According to r2SCAN, Ag2CaSiS4 (Pmn21) (-1.5% biaxial strain in the (001) plane) has a strong-absorption onset (α = 10 μm⁻¹) of 3.499 eV, a reflectivity R(λ = 589 nm) of 18.44 %, an index of refraction at 589 nm of 2.505, an extinction coefficient κ (λ = 589 nm) of 0.000, an index of refraction at 193 nm of 2.089 and an extinction coefficient κ (λ = 193 nm) of 1.394.

Experiment gives CO (P213) a refractive index of 1.3 (film, at 632.8 nm, 20 K, laser interferometry). According to HLE17, orthorhombic carbon monoxide (CO) (Pnma) (P = 0.5 GPa) has a strong-absorption onset (α = 10 μm⁻¹) of 6.869 eV, a reflectivity R(λ = 589 nm) of 2.525 %, an index of refraction at 589 nm of 1.378, an extinction coefficient κ (λ = 589 nm) of 0.000, an index of refraction at 193 nm of 1.631 and an extinction coefficient κ (λ = 193 nm) of 0.001.

At the HSE06 level, O3-NaScO2 (R-3m) shows a strong-absorption onset (α = 10 μm⁻¹) of 6.577 eV, a reflectivity R(λ = 589 nm) of 8.353 %, an index of refraction at 589 nm of 1.813, an extinction coefficient κ (λ = 589 nm) of 0.000, an index of refraction at 193 nm of 2.493 and an extinction coefficient κ (λ = 193 nm) of 0.015.

According to PBEsol, orthorhombic ZrSeTe (I212121) has a strong-absorption onset (α = 10 μm⁻¹) of 1.550 eV, a reflectivity R(λ = 589 nm) of 38.05 %, an index of refraction at 589 nm of 3.756, an extinction coefficient κ (λ = 589 nm) of 1.278, an index of refraction at 193 nm of 1.482 and an extinction coefficient κ (λ = 193 nm) of 1.250.

At the PBEsol level, BaPbCu2Se2F2 (P4mm) shows a strong-absorption onset (α = 10 μm⁻¹) of 1.526 eV, a reflectivity R(λ = 589 nm) of 27.73 %, an index of refraction at 589 nm of 3.070, an extinction coefficient κ (λ = 589 nm) of 0.653, an index of refraction at 193 nm of 1.914 and an extinction coefficient κ (λ = 193 nm) of 2.051.

According to r2SCAN, orthorhombic TaGaCa4O8 (Cmmm) has a strong-absorption onset (α = 10 μm⁻¹) of 4.634 eV, a reflectivity R(λ = 589 nm) of 11.78 %, an index of refraction at 589 nm of 2.045, an extinction coefficient κ (λ = 589 nm) of 0.000, an index of refraction at 193 nm of 2.481 and an extinction coefficient κ (λ = 193 nm) of 0.849.

According to HSE06, Ru2As3Bi (Pm) has a strong-absorption onset (α = 10 μm⁻¹) of 1.295 eV, a reflectivity R(λ = 589 nm) of 46.14 %, an index of refraction at 589 nm of 4.750, an extinction coefficient κ (λ = 589 nm) of 1.488, an index of refraction at 193 nm of 1.394 and an extinction coefficient κ (λ = 193 nm) of 2.990.

At the TASK level, rhombohedral Li4BaSb2 (R-3m) shows a strong-absorption onset (α = 10 μm⁻¹) of 2.644 eV, a reflectivity R(λ = 589 nm) of 23.43 %, an index of refraction at 589 nm of 2.876, an extinction coefficient κ (λ = 589 nm) of 0.000, an index of refraction at 193 nm of 1.513 and an extinction coefficient κ (λ = 193 nm) of 2.235.

When unstrained CaZrO3 (orthorhombic perovskite, Pnma) is measured, the refractive index is 2.06 (at 589 nm, greatest principal value). According to MS0, orthorhombic CaZrO3 (Pnma) (+1.6% uniaxial strain along [010]) has a strong-absorption onset (α = 10 μm⁻¹) of 4.904 eV, a reflectivity R(λ = 589 nm) of 12.59 %, an index of refraction at 589 nm of 2.100, an extinction coefficient κ (λ = 589 nm) of 0.000, an index of refraction at 193 nm of 2.487 and an extinction coefficient κ (λ = 193 nm) of 1.305.

At the r2SCAN level, tetragonal lutetium phosphate (LuPO4) (I41/amd) (using the LuSbO4 cell parameters) shows a strong-absorption onset (α = 10 μm⁻¹) of 5.901 eV, a reflectivity R(λ = 589 nm) of 8.260 %, an index of refraction at 589 nm of 1.807, an extinction coefficient κ (λ = 589 nm) of 0.000, an index of refraction at 193 nm of 2.386 and an extinction coefficient κ (λ = 193 nm) of 0.542.

At the r²SCAN+D3(BJ) level, monoclinic GaLuCl6 (C2) shows a strong-absorption onset (α = 10 μm⁻¹) of 4.462 eV, a reflectivity R(λ = 589 nm) of 9.781 %, an index of refraction at 589 nm of 1.910, an extinction coefficient κ (λ = 589 nm) of 0.000, an index of refraction at 193 nm of 2.556 and an extinction coefficient κ (λ = 193 nm) of 0.320.

At the r2SCAN level, monoclinic SnSr2H8 (C2/m) shows a strong-absorption onset (α = 10 μm⁻¹) of 3.916 eV, a reflectivity R(λ = 589 nm) of 11.53 %, an index of refraction at 589 nm of 2.028, an extinction coefficient κ (λ = 589 nm) of 0.000, an index of refraction at 193 nm of 1.952 and an extinction coefficient κ (λ = 193 nm) of 1.263.

According to r2SCAN, palmierite-type barium orthovanadate (under uniaxial strain of +1% in the [1-100] direction, other dimensions fixed) has a strong-absorption onset (α = 10 μm⁻¹) of 4.333 eV, a reflectivity R(λ = 589 nm) of 12.83 %, an index of refraction at 589 nm of 2.116, an extinction coefficient κ (λ = 589 nm) of 0.000, an index of refraction at 193 nm of 2.126 and an extinction coefficient κ (λ = 193 nm) of 0.886.

At the GW (G0W0@HSE06) level, trigonal PtSn2HfS8 (P3m1) (ε_biax = +3.6% in the (0001) plane, all other strains zero) shows a strong-absorption onset (α = 10 μm⁻¹) of 2.371 eV, a reflectivity R(λ = 589 nm) of 28.04 %, an index of refraction at 589 nm of 3.251, an extinction coefficient κ (λ = 589 nm) of 0.012, an index of refraction at 193 nm of 2.722 and an extinction coefficient κ (λ = 193 nm) of 1.815.

According to evGW0@PBEsol, Al8N2AsP3Sb2 (C2) has a strong-absorption onset (α = 10 μm⁻¹) of 2.558 eV, a reflectivity R(λ = 589 nm) of 30.04 %, an index of refraction at 589 nm of 3.425, an extinction coefficient κ (λ = 589 nm) of 0.008, an index of refraction at 193 nm of 1.789 and an extinction coefficient κ (λ = 193 nm) of 2.582.

According to DSH, orthorhombic lutetium chloride (LuCl3) (Pmmn) has a strong-absorption onset (α = 10 μm⁻¹) of 7.665 eV, a reflectivity R(λ = 589 nm) of 7.014 %, an index of refraction at 589 nm of 1.720, an extinction coefficient κ (λ = 589 nm) of 0.000, an index of refraction at 193 nm of 1.934 and an extinction coefficient κ (λ = 193 nm) of 0.000.

At the GW (G0W0@HSE06) level, Na2Se5 (C2/m) (+0.75% shear strain between [001] and [010]) shows a strong-absorption onset (α = 10 μm⁻¹) of 2.209 eV, a reflectivity R(λ = 589 nm) of 34.81 %, an index of refraction at 589 nm of 3.852, an extinction coefficient κ (λ = 589 nm) of 0.307, an index of refraction at 193 nm of 1.486 and an extinction coefficient κ (λ = 193 nm) of 1.521.

In experiments on Mg2GeO4 (Fd-3m), the refractive index is 1.769 (powder, at 589 nm, grain immersion in white light). According to HSE06, tetragonal magnesium orthogermanate (Mg2GeO4) (I4/mmm) has a strong-absorption onset (α = 10 μm⁻¹) of 6.440 eV, a reflectivity R(λ = 589 nm) of 7.302 %, an index of refraction at 589 nm of 1.741, an extinction coefficient κ (λ = 589 nm) of 0.000, an index of refraction at 193 nm of 1.999 and an extinction coefficient κ (λ = 193 nm) of 0.149.

According to TASK, orthorhombic strontium hafnium selenide (SrHfSe3) (Amm2) has a strong-absorption onset (α = 10 μm⁻¹) of 2.277 eV, a reflectivity R(λ = 589 nm) of 27.79 %, an index of refraction at 589 nm of 3.213, an extinction coefficient κ (λ = 589 nm) of 0.221, an index of refraction at 193 nm of 2.106 and an extinction coefficient κ (λ = 193 nm) of 1.033.

Measurements on As2S3 (amorphous) find a refractive index of 2.41 (infrared). According to rev-vdW-DF2, monoclinic arsenic trisulfide (As2S3) (P21/m) (remark: doubtful) has a strong-absorption onset (α = 10 μm⁻¹) of 1.223 eV, an index of refraction at 589 nm of 4.425 and an extinction coefficient κ (λ = 589 nm) of 2.544.

According to r2SCAN, orthorhombic Ni3Ti3GeSi2 (Imm2) (using the Ti3Pt3GeSi2 cell parameters) has a strong-absorption onset (α = 10 μm⁻¹) of 1.318 eV, a reflectivity R(λ = 589 nm) of 56.42 %, an index of refraction at 589 nm of 4.777, an extinction coefficient κ (λ = 589 nm) of 3.237, an index of refraction at 193 nm of 1.194 and an extinction coefficient κ (λ = 193 nm) of 2.163.

According to r2SCAN, cubic LuAgRb2F6 (Fm-3m) (remark: doubtful: two programs disagree under PBEsol) has a strong-absorption onset (α = 10 μm⁻¹) of 6.795 eV.

Experimentally, CdSe (P63mc) has a refractive index of 2.65 (at 589 nm). At the PBEsol level, cubic cadmium selenide (CdSe) (I-43m) shows a strong-absorption onset (α = 10 μm⁻¹) of 2.316 eV, a reflectivity R(λ = 589 nm) of 22.10 %, an index of refraction at 589 nm of 2.709, an extinction coefficient κ (λ = 589 nm) of 0.392, an index of refraction at 193 nm of 1.959 and an extinction coefficient κ (λ = 193 nm) of 1.685.

At the evGW@r²SCAN level, monoclinic gold(III) chloride (AuCl3) (P21/c) (sheared by +1.5% between the [001] and [010] axes) shows a strong-absorption onset (α = 10 μm⁻¹) of 4.266 eV, a reflectivity R(λ = 589 nm) of 12.08 %, an index of refraction at 589 nm of 2.065, an extinction coefficient κ (λ = 589 nm) of 0.000, an index of refraction at 193 nm of 2.863 and an extinction coefficient κ (λ = 193 nm) of 0.890.